Computed values

LDA run on L12 FePd3 (Pm-3m), (111) face, 11.0 Å film finished: magnetization M = 1.05 Bohr magnetons per atom
PBEsol run on CoRu2Sn (Fm-3m), (110) face, 6.5 Å film finished: magnetization M = 0.51 Bohr magnetons per atom
LDA run on L10 FeNi (P4/mmm) finished: magnetization M = 1.54 Bohr magnetons per atom; vs observed: FeNi (alloy, Fm-3m): saturation moment per atom = 1.64 μB (magnetic induction)
PBE run on bcc Fe finished: magnetization M = 2.14 Bohr magnetons per atom; vs observed: saturation moment per atom = 2.22 μB (ground state)
LDA run on Ni, (0001) thin film, about 10 Å thick, with Au for the outermost Ni finished: magnetization M = 0.33 Bohr magnetons per atom
PBEsol run on NbO8TaV2 (Imm2) finished: magnetization M = 0.33 Bohr magnetons per atom
vdW-DF run on CaMn4Se8Zn (F-43m) (remark: not the ground state) finished: magnetization M = 1.14 Bohr magnetons per atom
r2SCAN run on AsCe2N, (11-20) thin film, about 8 Å thick (on the ordered crystal's own axes), with La for the outermost Ce finished: magnetization M = 0.23 Bohr magnetons per atom
revPBE run on face-centered cubic Co, (001) face, 3.5 Å film finished: magnetization M = 1.81 Bohr magnetons per atom
PBEsol run on B2 FeCo (Pm-3m) finished: magnetization M = 2.24 Bohr magnetons per atom; vs observed: saturation moment per atom = 2.5 μB (ordered CsCl type, 298 K, atomically ordered, approximate value)
PBE run on Co2CuPt (Pmmm) finished: magnetization M = 0.97 Bohr magnetons per atom
PBE run on ordered FeSe0.5Te0.5 (P-6m2), (11-20) face, 8.0 Å film finished: magnetization M = 1.75 Bohr magnetons per atom
PBEsol run on Ge4TiV (F222), (110) face, 8.5 Å film finished: magnetization M = 0.15 Bohr magnetons per atom
r2SCAN run on CoFe3InIr3 (Pmmm) finished: magnetization M = 1.72 Bohr magnetons per atom
RPBE run on TaVTe8 (P422) finished: magnetization M = 0.08 Bohr magnetons per atom
LDA run on CrCsP2Te7 (C2) finished: magnetization M = 0.27 Bohr magnetons per atom
PBEsol run on MnFe3 (Cmmm) finished: magnetization M = 1.78 Bohr magnetons per atom
LDA run on GaMn3 (P6_3/mmc), (0001) face, 8.1 Å film finished: magnetization M = 0.23 Bohr magnetons per atom
r2SCAN run on B2FeTi (Pmn2_1), (100) face, 7.5 Å film (remark: not the ground state) finished: magnetization M = 0.32 Bohr magnetons per atom
HSE06 run on MnS2Zn (P3m1), (11-20) face, 3.8 Å film (remark: not the ground state) finished: magnetization M = 1.25 Bohr magnetons per atom
PBE run on CoNiPt (Imm2), (100) face, 4.0 Å film finished: magnetization M = 1.11 Bohr magnetons per atom
rev-vdW-DF2 run on BrCrS (Pmmn), freestanding sheet, 1 layer finished: magnetization M = 1.00 Bohr magnetons per atom
PBE run on FeMoSi2 (P21), (001) surface, 4.7 Å film finished: magnetization M = 0.64 Bohr magnetons per atom
vdW-DF-cx run on CoHfNiSi2 (I-4m2), (100) face, 5.6 Å film finished: magnetization M = 0.00 Bohr magnetons per atom